Calculated properties

| crystal | space group | case | observed | method | remark | result |
|---|---|---|---|---|---|---|
| PdAu | Pm-3m | - | - | r²SCAN | - | C44 84.76 GPa; νH 0.406 |
| tetragonal AuAg2AsS4 | P-42m | - | - | GGA-PBEsol | - | ΔHf 0.01 eV/atom |
| hexagonal AlP | P6_3/mmc | - | - | SevenNet-l3i5 (machine-learned potential) | doubtful: it relaxed to a cell whose proportions differ from the given one's by over 8% | mean atomic volume 19.4 Å3/atom |
| monoclinic CoNiCu | C2 | - | - | EAM (force field) | without LO-TO splitting | maximum zone-center phonon frequency (no LO-TO splitting) 309 cm^-1 |
| monoclinic Cs3Bi7Se12 | Cm | -1% [100] uniaxial strain | unstrained Cs3Bi7Se12 (Cm): volume 33.29 Å³/atom (293 K, diffraction) | PET-OMat-S+D3(BJ) (machine-learned potential) | - | mean atomic volume 32.7 Å3/atom |
| monoclinic InGa2AlS6 | Cm | - | - | HSE06@PBE | - | theoretical min. direct gap 2.178 eV |
| tetragonal WSe3 | P4/mbm | - | - | HSE06@PBE | - | theoretical min. direct gap 1.434 eV |
| monoclinic YSc3Al2N6 | C2 | +2% (001) biaxial strain, out-of-plane dimension fixed | - | GGA-PBE | - | theoretical electronic band gap 0.57 eV |
| tetragonal WSi2 | I4/mmm | - | WSi2 (I4/mmm): highest zone-centre phonon 450 cm⁻¹ (film, Raman scattering) | PET-OMat-S (machine-learned potential) | without LO-TO splitting | maximum zone-center phonon frequency (no LO-TO splitting) 435 cm^-1 |
| BePS3 | - | free-standing 2D crystal | - | GGA-PBEsol | - | ionisation energy 6.01 eV |
| Fe3NiO4 | Pmmm | -2% biaxial strain in the (001) plane | - | GGA-PBEsol | - | lattice constant a 2.945 Å; unit-cell parameter b 4.145 Å; lattice parameter c 6.137 Å; density ρ 6.434 g/cm^3; nearest-neighbor distance averaged over all atoms 2.073 Å; d_min(O–first shell) 2.072 Å |
| tetragonal TlGaSeTe | P4mm | at 8 GPa | - | GGA-PBEsol | - | near-Fermi-level density of states (DOS, window half-width ≈ 0.2 eV) 0.386 states/eV per atom; average electron speed at the Fermi level 8.894 10⁵ m/s |
| orthorhombic TiZr2S6 | Immm | - | - | WC | - | near-Fermi-level density of states (DOS, window half-width ≈ 0.2 eV) 0.448 states/eV per atom; spin polarization P close to the Fermi level 54.99 %; largest single-site spin moment (m_max) 0.278 μB |
| rhombohedral NaBiS2 | R-3m | - | - | GGA-PBE | without LO-TO splitting | maximum zone-center phonon frequency (no LO-TO splitting) 245 cm^-1 |
| hexagonal NbSSe | P-6m2 | +1% [1-100] uniaxial strain | - | LDA | doubtful: the differences between the cells may be largely numerical noise or rounding | near-Fermi-level density of states (DOS, window half-width ≈ 0.2 eV) 0.887 states/eV per atom |
| monoclinic Na3Cu5O4 | Cm | -2.4% (001) biaxial strain, out-of-plane dimension fixed | - | GGA-PBE | - | theoretical electronic band gap 0.81 eV |